crystal, symmetry, functional, volume per atom [A^3/atom], measured
triclinic MnGa(BO₃)₂, "P1̄, No. 2", r²SCAN+U, 8.9, -
orthorhombic MnIn₂F₆, "Imma, No. 74", HSE06+D3, 18.1, -
Li2BaI4, Cccm, r2SCAN, 38.0, -
InGa3Se4, P63mc, r²SCAN+rVV10, 25.7, -
tetragonal Ag₂BeSiSe₄, "I4̄, No. 82", r2SCAN, 22.3, -
cubic Cs₂NaMoBr₆, "Fm3̄m, No. 225", r²SCAN+U+rVV10, 32.7, -
tetragonal Cd₂ZnTe₂Se, "I4̄m2, No. 119", r²SCAN+rVV10, 30.3, -
MgO, -, HSE06, 9.3, "volume = 9.35 Å³/atom (300 K, diffraction)"
orthorhombic La₅Pd₂Al₃, "Cmcm, No. 63", r2SCAN, 27.2, -
orthorhombic ZnMoTeO₆, "P2₁2₁2, No. 18", r²SCAN+D4, 13.2, "volume = 13.16 Å³/atom (293 K, diffraction)"
tetragonal LiAlSe₂, "I4̄2d, No. 122", r2SCAN, 23.2, -
rhombohedral V₃Mn₃Si₂, "R3m, No. 160", r2SCAN, 11.8, -